Calculated properties

Crystal	Space group	Case	Functional	Remark	Calculated smallest direct gap [eV]	observed
cubic lithium iodide	-	(110) face, 12.8 Å film	HSE06@PBE	-	4.660	bulk LiI (rock salt, Fm-3m): band gap 6.1 eV (mostly low-temperature values)
InGaSe3	R3c	(11-20) surface, 13.6 Å film	GGA-PBE	-	0.591	-
rock-salt aluminum nitride	-	(001) face, 10.1 Å film	HSE06@PBE	-	4.454	AlN (F-43m): smallest direct gap 5.93 eV (film, spectroscopic ellipsometry)
ordered Cd<sub>0.5</sub>Zn<sub>0.5</sub>Cl<sub>2</sub>	C2/m, #12	-	HSE06@PBE	-	5.142	-
HInO2	Pmn21	-	PBE0@PBE	-	4.612	optical gap 3.7 eV (at an unstated temperature, by diffuse reflectance, on a powder)
Si2CGe	P3m1	(11-20) surface, 6.8 Å film	LDA	doubtful: the gap is so narrow that the bands may be crossed or inverted	0.519	-
magnesium tungstate (MgWO<sub>4</sub>)	I4<sub>1</sub>/amd, #141	(110) face, 4.8 Å film	SCAN	-	3.986	bulk MgWO4 (wolframite, P2/c): band gap 4.06 eV (direct, optical absorption)
TaNbO<sub>5</sub>	P2<sub>1</sub>/m, #11	(010) face, 7.7 Å film	HSE06@PBE	-	5.041	-
ScBiSb<sub>2</sub>Te<sub>6</sub>	Cm, #8	free-standing 2D crystal, 2 layers	HSE	-	0.832	-
Ruddlesden-Popper Ba2PbO4	I4/mmm	(001) surface, 6.6 Å film	GLLB-SC	-	3.714	-
AgBP<sub>2</sub>S<sub>6</sub>	C2, #5	-	HSE06@PBE	-	2.070	-
mercury (Hg)	-	slab cut parallel to the (001) plane, about 8 Å thick	GGA-PBE	doubtful	1.876	-